Computed values

With MN12-SX, we obtain for K2MgCl2I2 [#139] (at a pressure of 1.5 GPa) a calculated bandgap of 5.0 eV. With HSE, we obtain for CaCdMo2O8 [#82] a strong optical absorption onset E_onset at 10 μm⁻¹ of 5.058 eV, an optical reflectance for 589 nm light of 13.59 %, a 589 nm refractive index of 2.168, an extinction coefficient k at 589 nm of 0.000, a 193 nm refractive index of 1.936 and an extinction coefficient k at 193 nm of 1.167. Calculations on Hf3SSe2Te3 [P3m1] with r²SCAN+rVV10 yield a formation energy per atom of -1.3 eV atom⁻¹. With BLYP, we obtain for SnHg2STe2 [Imm2] (remark: doubtful: it includes the strain energy of another functional's geometry) a formation energy per atom of -0.2 eV atom⁻¹. Calculations on Al3B3As4Sb2 [P3m1] with MACE-MPA-0 (machine-learned potential) yield a GH of 28.27 GPa, a Young's modulus (Voigt–Reuss–Hill average) of 75.13 GPa, an elastic modulus C11 of 100.9 GPa, an elastic modulus C12 of 47.79 GPa, an elastic modulus C13 of 54.60 GPa and an elastic modulus C33 of 158.8 GPa. Experimentally, Li3SbO4 (P2/c) has a volume of 9.49 Å³/atom (293 K, diffraction). With SevenNet-l3i5 (machine-learned potential), we obtain for Li3SbO4 [#139] a volume of 10 Å³ per atom. With GGA-PBEsol, we obtain for ordered PbS0.25Se0.75 [#166] a bulk elastic modulus of 55 GPa. With r²SCAN, we obtain for ordered Ga1.5In0.5NAs [#6] a formation energy per atom of -0.2 eV atom⁻¹. Calculations on SrNiCl6 [#148] with r²SCAN yield a GH of 8.47 GPa, a Young's modulus (Voigt–Reuss–Hill average) of 23.14 GPa, an elastic modulus C11 of 42.80 GPa, an elastic modulus C12 of 19.30 GPa and an elastic modulus C13 of 21.04 GPa. With r²SCAN, we obtain for Ir3PtCu2 [#99] a ρ of 18.29 g/cc, an average distance from each atom to its closest neighbor of 2.606 angstrom, a unit-cell parameter a of 2.733 angstrom, a length of lattice vector c of 10.92 angstrom and an average distance from the Pt site to its 12 nearest neighbors of 2.756 angstrom. Calculations on PbCdSn2Se4 [#65] with GGA-PBEsol yield a volume of 26 Å³ per atom. With evGW0@r²SCAN, we obtain for ordered Cd0.4Hg0.4Zn0.2Se0.6S0.4 [#8] ((100) in-plane biaxial strain of +2%) a calculated bandgap of 0.8 eV. Calculations on C14H14N4O6 [P-1] (at 6 GPa) with DFT-LDA yield a calculated lowest direct band-gap energy E_dir of 2.037 eV. Calculations on Pd2Cu2Ag3 [#8] with r²SCAN yield a d_min(Cu–first shell) of 2.685 angstrom and a distance from copper to the furthest atom in its first coordination sphere of 2.924 angstrom. Calculations on MgPb2Sn2Se5 [#160] with PET-OMAD-S (machine-learned potential) (remark: without LO-TO splitting) yield a highest optical phonon frequency at Γ of 232 cm-1. With r²SCAN, we obtain for InCuS [#62] (remark: doubtful: it includes the strain energy of another functional's geometry) a formation energy per atom of -0.3 eV atom⁻¹.